compound, symmetry, system, method, remark, result, expt.
ErAu5, F-43m, -, PBEsol+SOC, -, "near-Fermi-level density of states (DOS, window half-width ≈ 0.2 eV) 1.501 states/eV per atom; maximum spin magnetic moment on a single atom 2.306 μ_B; highest atom-resolved orbital moment mL in absolute value 3.443 μ_B", -
PtRu, #221, in the unit cell of RuAl, r2SCAN+SOC, -, "near-Fermi-level density of states (DOS, window half-width ≈ 0.2 eV) 1.242 states/eV per atom; ⟨vF⟩ 4.166 10⁵ m/s", -
Zn2CdMg, #65, -, r2SCAN+D4, -, "near-Fermi-level density of states (DOS, window half-width ≈ 0.2 eV) 0.322 states/eV per atom", -
NbO, #166, -, DFT (r2SCAN), -, "near-Fermi-level density of states (DOS, window half-width ≈ 0.2 eV) 0.436 states/eV per atom; ⟨vF⟩ 7.665 10⁵ m/s", -
PdWNbZr, #71, -1% strain applied along the [010] axis, DFT (PBEsol), -, "near-Fermi-level density of states (DOS, window half-width ≈ 0.2 eV) 0.743 states/eV per atom; strain energy per atom 0.801 meV atom⁻¹; uniaxial tensile stress (negative in compression) -1.720 GPa", -
Hg2Ca3P4, #12, in the unit cell of Ca3Zn2P4, DFT (LDA), -, "near-Fermi-level density of states (DOS, window half-width ≈ 0.2 eV) 0.117 states/eV per atom", -
Cu2La2SbP, #187, -, HISS, -, "near-Fermi-level density of states (DOS, window half-width ≈ 0.2 eV) 0.631 states/eV per atom", -
CuHfSc4, #123, -, rev-vdW-DF2, -, "near-Fermi-level density of states (DOS, window half-width ≈ 0.2 eV) 1.322 states/eV per atom", -
B19 MoRh, Pmma, -, OFR2, -, "near-Fermi-level density of states (DOS, window half-width ≈ 0.2 eV) 0.775 states/eV per atom; ⟨vF⟩ 5.081 10⁵ m/s", -
IrV3Zr2, #166, -, HSEsol, -, "near-Fermi-level density of states (DOS, window half-width ≈ 0.2 eV) 0.298 states/eV per atom", -
Heusler Fe2MnGe, -, -, HLE17, -, "near-Fermi-level density of states (DOS, window half-width ≈ 0.2 eV) 1.182 states/eV per atom; ⟨vF⟩ 2.460 10⁵ m/s; near-EF spin polarization -65.71 %; maximum spin magnetic moment on a single atom 3.091 μ_B", -
Cu3Hg2Zn, #164, -, DFT (LDA), -, "near-Fermi-level density of states (DOS, window half-width ≈ 0.2 eV) 0.236 states/eV per atom", -
CrCu2Br6, #148, -, r2SCAN+rVV10, -, "near-Fermi-level density of states (DOS, window half-width ≈ 0.2 eV) 0.757 states/eV per atom; near-EF spin polarization -98.83 %; maximum spin magnetic moment on a single atom 2.939 μ_B", -
fcc Ir, Fm-3m, -, hybrid DFT (HSE06), -, "near-Fermi-level density of states (DOS, window half-width ≈ 0.2 eV) 0.715 states/eV per atom; ⟨vF⟩ 9.590 10⁵ m/s", -
Cu3PSe4, P-43m, "+1% biaxial strain in the (001) plane, other dimensions held", DFT (r2SCAN), -, "near-Fermi-level density of states (DOS, window half-width ≈ 0.2 eV) 0.347 states/eV per atom; strain energy per atom 2.019 meV atom⁻¹; mean in-plane stress σ∥ (positive = tensile) 1.480 GPa", -
Li4Rh2La, #139, -, r2SCAN+SOC, -, "near-Fermi-level density of states (DOS, window half-width ≈ 0.2 eV) 0.788 states/eV per atom", -
Ti3Si, Pm-3m, -, DFT (PBEsol), "doubtful: the average over energy may be far from the value at the Fermi level itself, and can even change the other way", "near-Fermi-level density of states (DOS, window half-width ≈ 0.2 eV) 1.245 states/eV per atom", -
Pt3Ca2Si, #166, -, DFT (r2SCAN), -, "near-Fermi-level density of states (DOS, window half-width ≈ 0.2 eV) 0.435 states/eV per atom", -
SnAgAu, #129, -, r2SCAN+SOC, -, "near-Fermi-level density of states (DOS, window half-width ≈ 0.2 eV) 0.325 states/eV per atom", -
Cu4PtIr3, #123, in the unit cell of Ir3PtAl4, rVV10, -, "near-Fermi-level density of states (DOS, window half-width ≈ 0.2 eV) 1.649 states/eV per atom", -
D019 SnFe3, #194, [11-20]–[0001] shear strain: +3.6%, DFT (r2SCAN), -, "near-Fermi-level density of states (DOS, window half-width ≈ 0.2 eV) 0.533 states/eV per atom; near-EF spin polarization -31.98 %; maximum spin magnetic moment on a single atom 2.796 μ_B; strain energy per atom 2.777 meV atom⁻¹; shearing stress 1.648 GPa", "unstrained SnFe3 (P63/mmc): ordered moment 2.27 μB (single crystal, for Fe, 2 K, SQUID saturation magnetisation per Fe)"
NiIr2Ta, #123, -, r2SCAN+SOC, -, "near-Fermi-level density of states (DOS, window half-width ≈ 0.2 eV) 0.786 states/eV per atom", -
Al2Ta, #191, -, LDA+SOC, -, "near-Fermi-level density of states (DOS, window half-width ≈ 0.2 eV) 0.668 states/eV per atom", -
Mg2Zn3Al, R-3m, -, N12, -, "near-Fermi-level density of states (DOS, window half-width ≈ 0.2 eV) 0.322 states/eV per atom", -
α-NiS, #194, -, HSEsol, -, "near-Fermi-level density of states (DOS, window half-width ≈ 0.2 eV) 0.472 states/eV per atom", -
InCuZnZr, #216, -, DFT (PBEsol), -, "near-Fermi-level density of states (DOS, window half-width ≈ 0.2 eV) 0.363 states/eV per atom; ⟨vF⟩ 4.585 10⁵ m/s; shear modulus (VRH average) 39.09 GPa; Hill-averaged Young's modulus 105.5 GPa; single-crystal elastic constant C11 150.3 GPa; single-crystal elastic constant C12 99.28 GPa", -
MoGeO2, #12, "(010)-plane biaxial strain: -3%, cell clamped out of plane", MGGAC, -, "near-Fermi-level density of states (DOS, window half-width ≈ 0.2 eV) 0.312 states/eV per atom; ⟨vF⟩ 6.815 10⁵ m/s", -
AuSrSb, #187, +1.6% strain applied along the [11-20] axis, PBEsol+D3(BJ), -, "near-Fermi-level density of states (DOS, window half-width ≈ 0.2 eV) 0.182 states/eV per atom", -
ZnAuY2, #123, -, DFT (r2SCAN), -, "near-Fermi-level density of states (DOS, window half-width ≈ 0.2 eV) 0.598 states/eV per atom; ⟨vF⟩ 4.391 10⁵ m/s", -
SnNi2Zr2, #65, "(010) biaxial strain, ε = -0.75%", DFT (PBEsol), -, "near-Fermi-level density of states (DOS, window half-width ≈ 0.2 eV) 0.614 states/eV per atom; strain energy per atom 1.424 meV atom⁻¹; mean in-plane stress σ∥ (positive = tensile) -1.835 GPa", -
GaRe5, #65, "(100)-plane biaxial strain: +3%, cell clamped out of plane", MS-PBEl, -, "near-Fermi-level density of states (DOS, window half-width ≈ 0.2 eV) 1.035 states/eV per atom", -
InRu2Ta, #225, -, DFT (PBEsol), -, "near-Fermi-level density of states (DOS, window half-width ≈ 0.2 eV) 0.163 states/eV per atom; ⟨vF⟩ 2.765 10⁵ m/s; shear modulus (VRH average) 116.4 GPa; Hill-averaged Young's modulus 301.5 GPa; single-crystal elastic constant C11 385.4 GPa; single-crystal elastic constant C12 175.2 GPa", -